{"compound": "CoTiF₆", "space_group": "Fm-3m, No. 225", "system": "-3% biaxial strain parallel to (001)", "method": "r²SCAN", "remark": "not the ground state", "magnetization M [μB per atom]": 0.38}
{"compound": "rutile MnF₂", "method": "PET-OMat-S (machine-learned potential)", "atomic volume [Å³/atom]": 13.8, "lab value": "volume 13.11 Å³/atom (diffraction)"}
{"compound": "Pt₃NiAl₄", "space_group": "R3, No. 146", "method": "TPSS", "formation energy [eV/atom]": -0.92}
{"compound": "NbWMo₂", "space_group": "Fm-3m, No. 225", "method": "SevenNet-0 (machine-learned potential)", "remark": "without LO-TO splitting", "highest phonon wavenumber at q = 0 (without LO–TO splitting) [1/cm]": 154}
{"compound": "In3GaS6", "space_group": "R3", "system": "+3% biaxial strain in the (0001) plane", "method": "revTPSS", "calculated band gap [eV]": 0.26}
{"compound": "CdZnSn₂O₆", "space_group": "R3, No. 146", "method": "LDA", "average electron effective mass [m0]": 0.14}
{"compound": "GeC", "space_group": "P6₃/mmc, No. 194", "system": "under 1 GPa pressure", "method": "r2SCAN+D3(BJ)", "cell parameter a [Å]": 3.207, "c-axis lattice parameter [Å]": 7.040, "mass per unit volume [g/cm3]": 4.483, "mean NN distance [Å]": 1.851, "minimum distance from Ge to its nearest neighbors [Å]": 1.851, "maximum distance from Ge to its first-shell neighbors [Å]": 1.851}
{"compound": "YAgSTe", "space_group": "Pmm2, No. 25", "method": "AM05", "remark": "doubtful: the gap is so narrow that the bands may be inverted", "average electron effective mass [m0]": 0.45}
{"compound": "HfTiSi₂O₈", "space_group": "Immm, No. 71", "method": "r²SCAN", "average electron effective mass [m0]": 0.90}
{"compound": "ordered InP₀.₅As₀.₅", "space_group": "P-4m2, No. 115", "system": "+1.5% uniaxial strain parallel to [001]", "method": "HSE06", "calculated band gap [eV]": 0.86}
{"compound": "ordered Cd₀.₅Zn₀.₅S", "space_group": "R3m, No. 160", "system": "-0.5% biaxial strain parallel to (10-10)", "method": "HSE06@PBE", "calculated band gap [eV]": 2.39}
{"compound": "Sr₂HfTiO₆", "space_group": "I4/m, No. 87", "system": "+1.2% biaxial strain parallel to (001)", "method": "PBEsol", "remark": "doubtful", "directional harmonic mean hole mass ⟨1/mh*⟩⁻¹ [m0]": 1.809}
{"compound": "CoNiAl₂", "space_group": "P4/mmm, No. 123", "system": "+1% biaxial strain parallel to (001)", "method": "EAM (force field)", "strain energy per atom [meV/atom]": 1.668, "⟨σ∥⟩ (tension positive) [GPa]": 2.311}
{"compound": "Cs₂Au₂I₃Cl₃", "space_group": "Fmm2, No. 42", "system": "uniaxially strained by -3.6% along [001], zero transverse strain", "method": "PET-OMAD-S+D3(BJ) (machine-learned potential)", "strain energy per atom [meV/atom]": 7.271, "uniaxial stress (tension positive) [GPa]": -2.192}
{"compound": "CuBiO3", "space_group": "R-3c", "method": "PBE", "remark": "without LO-TO splitting", "highest phonon wavenumber at q = 0 (without LO–TO splitting) [1/cm]": 483}
{"compound": "RbNbO₃", "space_group": "P4mm, No. 99", "method": "PBEsol", "atomic volume [Å³/atom]": 16.0, "lab value": "RbNbO3 (P-1): volume 17.24 Å³/atom (diffraction)"}
{"compound": "TiWAl₂Co₂", "space_group": "Imm2, No. 44", "method": "RPBE", "remark": "doubtful: it includes the strain energy of another functional's geometry", "formation energy [eV/atom]": -0.28}
{"compound": "HfTiSiGe", "space_group": "Pm, No. 6", "method": "LDA", "D(E) averaged from about 0.4 eV below to about 0.4 eV above EF [states/eV per atom]": 0.526}
{"compound": "InGa₂PAs₂", "space_group": "Imm2, No. 44", "system": "-2% biaxial strain parallel to (001)", "method": "PBEsol", "maximum distance from Ga to its first-shell neighbors [Å]": 2.444, "lattice strain perpendicular to the (001) planes [%]": 1.895}
{"compound": "HgCd₂Zn₂S₅", "space_group": "R3m, No. 160", "system": "+3% biaxial strain parallel to (0001), zero out-of-plane strain", "method": "PBEsol", "average electron effective mass [m0]": 0.08}
{"compound": "Mo₅Ge₃", "space_group": "I4/mcm, No. 140", "system": "-1.6% biaxial strain parallel to (001)", "method": "PBE", "cell parameter a [Å]": 9.733, "c-axis lattice parameter [Å]": 5.059, "mass per unit volume [g/cm3]": 9.667, "mean NN distance [Å]": 2.552, "minimum distance from Ge to its nearest neighbors [Å]": 2.530, "maximum distance from Ge to its first-shell neighbors [Å]": 2.863, "lab value": "unstrained Mo5Ge3 (W5Si3 type, I4/mcm): a = 9.837, c = 4.973 Å"}
{"compound": "CaPbTi2O6", "space_group": "P4mm", "method": "LDA (VWN)", "calculated band gap [eV]": 1.93}
{"compound": "Au₂ZnO₄", "space_group": "I4₁/amd, No. 141", "method": "r²SCAN", "atomic volume [Å³/atom]": 14.2}
{"compound": "Cd₆S₃Te₂Se", "space_group": "P31m, No. 157", "method": "PBE", "atomic volume [Å³/atom]": 29.8}